## Cu6Te2Se in P-3m1, trigonal
DFT (r2SCAN) results
volume: 19 Å^3/atom

## Pd9Zn9Si2 in P21/c
DFT (PBEsol) results
volume: 14 Å^3/atom

## silver nickel molybdenum oxide (Ag2Ni2Mo3O12) in P212121, orthorhombic
r2SCAN+U results
volume: 14 Å^3/atom

## Ga7TcSi8O28 in P1, triclinic
PBE0 results
volume: 11 Å^3/atom

## rubidium copper tantalum telluride (Rb2CuTaTe4) in Fddd, orthorhombic
r2SCAN+rVV10 results
volume: 36 Å^3/atom

## CaLaSiO3N in Pnma, orthorhombic
hybrid DFT (HSE06) results
volume: 15 Å^3/atom

## AlV2O4 in Fd-3m
DFT (r2SCAN) results
volume: 10 Å^3/atom
experimental value: volume 9.82 Å³/atom (diffraction)

## Sc4As3Se in I4/mmm, tetragonal
DFT (r2SCAN) results
volume: 20 Å^3/atom

## titanium tungsten carbide (TiWC2) in R-3m, rhombohedral
DFT (r2SCAN) results
volume: 10 Å^3/atom

## PdAu19Tl9PbAs4P16 in Pm, monoclinic
DFT (r2SCAN) results
volume: 22 Å^3/atom

## potassium lithium antimonide (KLi2Sb) in Fm-3m, cubic
r2SCAN+rVV10 results
volume: 23 Å^3/atom

## La2Ag2Sn3 in Cmcm
DFT (r2SCAN) results
volume: 26 Å^3/atom

## ScTi2NbN4 in Cmmm
DFT (r2SCAN) results
volume: 10 Å^3/atom

## Ti5C4N in Cmcm, orthorhombic
DFT (r2SCAN) results
volume: 10 Å^3/atom

## KNaTaNbO6 in P42mc, tetragonal
DFT (r2SCAN) results
volume: 13 Å^3/atom

## Nb2MoSiTe6 in Pnma, orthorhombic
optB86b-vdW results
volume: 26 Å^3/atom

## NaSr7Ge8O24 in Pm-3m
DFT (r2SCAN) results
volume: 11 Å^3/atom

## NbPd2Pt intermetallic in Pmmn, orthorhombic
DFT (r2SCAN) results
volume: 15 Å^3/atom

## aluminum tantalum chloride (AlTaCl8) in C2/m, monoclinic
r2SCAN+rVV10 results
volume: 27 Å^3/atom

## PrAg16Ga8Al7Se32 in P-4
HSEsol results
volume: 24 Å^3/atom

## CsSc15Zr6B24Sb6N6 in P-62m, hexagonal
DFT (r2SCAN) results
volume: 14 Å^3/atom

## lead lutetium titanium oxide (PbLu15Ti16O56) in Cm, monoclinic
DFT (r2SCAN) results
volume: 12 Å^3/atom

## scandium indium selenide (ScInSe3) in Cmc21, orthorhombic
rev-vdW-DF2 results
volume: 26 Å^3/atom

## scandium hafnium carbide (Sc4Hf2C5) in C2/m, monoclinic
DFT (r2SCAN) results
volume: 14 Å^3/atom

## sodium oxide (NaO2) in Cmce, orthorhombic
DFT (r2SCAN) results
volume: 13 Å^3/atom
experimental value: NaO2 (Pnnm): volume 13.53 Å³/atom (diffraction)

## Ni4Cu4GaAl7 intermetallic in P4mm, tetragonal
DFT (r2SCAN) results
volume: 12 Å^3/atom

## PtSbAs in Pnma, orthorhombic
DFT (r2SCAN) results
volume: 22 Å^3/atom

## Th2SiC in R-3m, rhombohedral
r2SCAN+rVV10 results
volume: 23 Å^3/atom

## lanthanum magnesium sulfide (La2MgS4) in Fd-3m, cubic
hybrid DFT (HSE06) results
volume: 28 Å^3/atom

## Al8UW11O48 in P2
DFT (r2SCAN) results
volume: 15 Å^3/atom

## CaYAlGeO6 in P21, monoclinic
DFT (r2SCAN) results
volume: 10 Å^3/atom

## zirconium titanium lead carbide (Zr2TiPb2C2) in R-3m, rhombohedral
DFT (r2SCAN) results
volume: 18 Å^3/atom